First-principles data

GaBN2 (R3m, no. 160) | GGA-PBEsol | average volume per atom: 8.6 Å³/atom
VOF (P21/c), -0.5% uniaxial strain along [001] | GGA-PBEsol | near-Fermi-level density of states (DOS, window half-width ≈ 0.4 eV): 0.355 states/eV per atom | spin polarization near the Fermi level: 99.54 % | maximum atom-resolved spin moment: 1.906 Bohr magnetons | E(ε) − E(0): 0.217 meV atom⁻¹ | uniaxial stress σ (positive in tension): -1.294 GPa
TaP (I41md) | rev-vdW-DF2 | average volume per atom: 15.8 Å³/atom
Na2NiO6 (R-3, no. 148) | GGA-PBE | crystal density: 3.351 g cm⁻³ | average nearest-neighbor distance: 1.695 Å | a-axis lattice constant: 6.188 Å | c-axis lattice parameter: 8.995 Å | ⟨d⟩ from the Ni site to its 6 NNs: 1.944 Å
ordered Ta0.5Nb0.5P (P-6m2, no. 187) | PET-OMat-S (machine-learned potential) (remark: without LO-TO splitting) | highest-frequency Γ mode without LO–TO splitting: 371 cm-1
γ-TaNO, under uniaxial strain of -1.5% in the [010] direction | GGA-PBEsol | average volume per atom: 13.3 Å³/atom; vs experimental value: unstrained TaNO (C2/m): volume = 13.51 Å³/atom (diffraction)
Ba2Hf2P3Cl3 (P-6m2, no. 187) | GGA-PBEsol | enthalpy of formation: -1.41 eV/atom
Pb3Zn2SeTe4 (C2/m, no. 12), under uniaxial strain of -0.8% in the [100] direction | r²SCAN | calculated smallest direct gap: 0.623 eV
ordered WSe1.75S0.25 (Cm, no. 8), -3% equibiaxial strain in (001), other strain components zero | PBE0@PBE | calculated smallest direct gap: 2.242 eV
CuCrNI (R3m, no. 160), at p = 2 GPa | rev-vdW-DF2 (remark: not the ground state) | average volume per atom: 16.9 Å³/atom
CrNbO4 (chromium niobate) (Cmmm, no. 65) | GGA-PBE | average volume per atom: 11.0 Å³/atom
Zn2In2O5 (P6_3/mmc, no. 194) | SevenNet-0 (machine-learned potential) | compression modulus: 137 GPa